Simulation summary

At the DFT-HSE06 level, Rh4CuAl5 in P4/mmm (+2.4% biaxial strain in the (001) plane, other dimensions held) shows a calculated electronic band gap of 0.00 eV. According to HLE17, Pb₄H₆Cl₁₀Si₄ in P-1, No. 2 (remark: doubtful) has an effective mass of electrons of 2.54 m_e. According to DFT (LDA), Fe₅Ge₇ in I4mm, No. 107 has a total magnetic moment per atom of 0.46 Bohr magnetons per atom. At the GFN1-xTB (tight binding) level, Al₆AsP₅ in Cm, No. 8 ([001] axis strained uniaxially by +2%) shows a strain energy of 2.556 meV per atom and a σ_uniaxial (tensile > 0) of 1.904 GPa. According to PET-OMat-S (machine-learned potential), Y₃Co₂In₄ in P-6, No. 174 has a C44 of 54.28 GPa, a Poisson's ratio (Voigt–Reuss–Hill average) of 0.285, a polycrystalline longitudinal elastic wave velocity vl of 4.114 km s⁻¹, a transverse acoustic velocity vT in polycrystalline form of 2.257 km s⁻¹ and a Debye temperature ΘD from the average sound velocity of 267.9 K. According to DFT-PBEsol, BaBi₂In₂O₇ in R32, No. 155 (remark: doubtful) has a hole conductivity effective mass (directional harmonic mean) of 2.942 m_e. At the r2SCAN+D3(BJ) level, AlGeS₃ in P-31m, No. 162 shows an effective mass of electrons of 0.43 m_e. According to DFT-PBEsol, AsNi2GaO6 in R3 has a cell volume per atom of 9.5 Å³/atom. At the DFT-r2SCAN level, Cs₂Sr₂PAs in P4mm, No. 99 shows a cell volume per atom of 40.4 Å³/atom. At the optB88-vdW level, MgHg₂Te₃ in P-3m1, No. 164 (remark: doubtful: it includes the strain energy of another functional's geometry) shows a formation energy of -0.25 eV per atom. At the rev-vdW-DF2 level, Fe₄STe₃ in P4mm, No. 99 ((001) plane strained biaxially by +4.5%) shows a calculated electronic band gap of 0.00 eV. At the HSE03 level, Ag₈In₃Sn in R3m, No. 160 shows a cell volume per atom of 20.6 Å³/atom. According to DFT-HSE06, CaIrO₃ in P6₃22, No. 182 ((0001) plane strained biaxially by +1%) has a cell volume per atom of 13.7 Å³/atom. Experimentally, unstrained CaIrO3 (Cmcm) has a volume of 11.34 Å³/atom (diffraction). According to SOGGA, Cd₂Sn₂PSb₃ in C2, No. 5 ((001) plane strained biaxially by -2.4%) has a strain energy of 8.478 meV per atom and a half-trace of the in-plane stress tensor (compression negative) of -1.746 GPa. At the r2SCAN+rVV10 level, CdAt2 in P63mc shows an effective mass of electrons of 0.14 m_e. According to DFT-PBEsol, Ti₂Nb₂B₃ in R-3m, No. 166 has a cell volume per atom of 12.7 Å³/atom. According to DFT-r2SCAN, YTlSeTe in P-6m2 has a C13 of 24.01 GPa, a C33 of 66.76 GPa, a C44 of 21.21 GPa, a Poisson's ratio (Voigt–Reuss–Hill average) of 0.265, a polycrystalline longitudinal elastic wave velocity vl of 3.188 km s⁻¹ and a transverse acoustic velocity vT in polycrystalline form of 1.804 km s⁻¹. According to PET-OMat-S (machine-learned potential), LuCoF₅ in C2/c, No. 15 has a bulk modulus B0 of 93 GPa. According to PET-OMat-S (machine-learned potential), NpSb₂ in P4/nmm, No. 129 (remark: not the ground state) has a lowest optical phonon frequency at Γ (imaginary shown as negative) of 50.20 cm-1. At the rMS-RPBEl level, BaLiSi in P63/mmc shows a calculated electronic band gap of 0.00 eV. According to DFT-r2SCAN, FePdNi₆ in P4/mmm, No. 123 has a bulk modulus B0 of 207 GPa. According to DFT-r2SCAN, ScIrCoB2 in I-4m2 has an a of 3.624 Å, a c of 8.560 Å, a mass per unit volume of 9.384 g/cc and a nearest-neighbor distance averaged over all atoms of 2.213 Å. At the MACE-MPA-0 (machine-learned potential) level, ZrVN₂ in P3m1, No. 156 ((0001) plane strained biaxially by +2%) shows a cell volume per atom of 10.7 Å³/atom. According to DFT-r2SCAN, Ba₂Au₃Ge in Imm2, No. 44 has a cell volume per atom of 28.7 Å³/atom.